PtPdSi2 [Pmn21] | PBE | lattice constant a 3.580 Å | b lattice parameter 5.620 Å | unit-cell parameter c 6.049 Å | theoretical density 9.761 g/cm3 | mean nearest-neighbor separation 2.443 Å | d_min(Si–first shell) 2.433 Å
TaWS2Se2 [P3m1], +0.75% equibiaxial strain in (0001) | r²SCAN+rVV10 (remark: doubtful: the average over energy may be far from the value at the Fermi level itself, and can even change the other way) | density of states within about 0.2 eV of the Fermi energy 0.421 states/eV per atom
CSi7 [Pm], uniaxial strain ∥ [100]: -1.5% | r2SCAN | lattice constant a 5.944 Å | b lattice parameter 3.629 Å | unit-cell parameter c 6.347 Å | theoretical density 2.530 g/cm3 | mean nearest-neighbor separation 2.127 Å | d_min(C–first shell) 1.927 Å
WGe2 [I4/mmm], fixed WSi2 cell | PBE | density of states within about 0.2 eV of the Fermi energy 0.178 states/eV per atom | average Fermi velocity 5.022 10⁵ m/s
Ge5C3 [P3m1], under 8 GPa pressure | optB86b-vdW | density of states within about 0.2 eV of the Fermi energy 0.313 states/eV per atom
CuRh2O4 [Fd-3m], under 9 GPa pressure | PW91+U | maximum site-projected spin moment 0.193 μ_B [experimental value: CuRh2O4 (I41/amd): ordered moment = 0.56 μB (for Cu, reduced by quantum fluctuations, at 4 K, by neutron diffraction, on a powder)]
GaAl2P3 [I-4m2] | PBEsol | K0 86 GPa
Sc3HfCu8 [R3m], on the lattice of Sc3HfIr8 | PBE+rVV10L | density of states within about 0.4 eV of the Fermi energy 0.972 states/eV per atom
FeCoNi [P2/m], uniaxial strain ∥ [001]: +1.6% | WC | density of states within about 0.2 eV of the Fermi energy 0.840 states/eV per atom | spin polarization around the Fermi energy -61.10 % | maximum site-projected spin moment 2.661 μ_B
LiHNb2O6 [R3], under 3 GPa pressure | PBE | calculated minimum direct band gap 3.226 eV
GaBN2 [P-62m], under 0.5 GPa pressure | GLLB-SC | calculated minimum direct band gap 4.882 eV
In5AlP6 [Pm] | LDA | harmonic mean of the directional hole effective masses 0.141 m_e
LaY3O6 [R3], +2.4% biaxial strain in the (0001) plane | HSE06@PBE | calculated bandgap 5.65 eV
V2RuCoSi2 [Pmn21], applied [010]–[001] shear of +3.6% | WC | density of states within about 0.4 eV of the Fermi energy 0.934 states/eV per atom | elastic strain energy 5.392 meV per atom | shear stress 3.822 GPa
MgZn3O4 [Cm] | PBEsol | lattice constant a 11.81 Å | b lattice parameter 3.255 Å | unit-cell parameter c 5.609 Å | theoretical density 4.980 g/cm3 | mean nearest-neighbor separation 1.969 Å | conventional unit-cell parameter β 118.4 degrees
SnSiO4 [P21], +3% equibiaxial strain in (001) | HSE06@PBE | calculated minimum direct band gap 4.979 eV
1T-HfS2, applied [1-100]–[11-20] shear of +3.38% | optB88-vdW | lowest zone-center optical phonon frequency (negative if imaginary) 130.6 cm-1
InAlPAs [P3m1], uniaxial strain ∥ [11-20]: +1.5% | PET-MAD-S 1.6 (machine-learned potential) | mean atomic volume 24.5 Å3/atom
BaBrI, freestanding sheet | PBE+D3(BJ) | electron band mass 0.88 m_e
In2GaPAs2 [Imm2] | PET-OMat-S (machine-learned potential) | polycrystalline shear modulus in the Voigt-Reuss-Hill approximation 29.96 GPa | Young's modulus (Voigt–Reuss–Hill average) 75.89 GPa | ν_VRH 0.267 | HV (empirical estimate) 4.524 GPa | longitudinal acoustic velocity (polycrystalline average) 4.335 km s⁻¹ | aggregate shear-wave velocity VS 2.446 km s⁻¹
KScHf2O6 [P4/mmm] | PBEsol (remark: doubtful) | harmonic mean of the directional hole effective masses 1.187 m_e
TeSnO4 [Cmmm] | PBE | calculated minimum direct band gap 1.807 eV
Ru2RhAl3 [Pmmm] | PET-OMat-S (machine-learned potential) | mean atomic volume 13.5 Å3/atom
Pb2SeTe [P4/mmm], -0.75% uniaxial strain along [110] | PBE (remark: doubtful: the gap is so narrow that the bands may be inverted) | electron band mass 0.13 m_e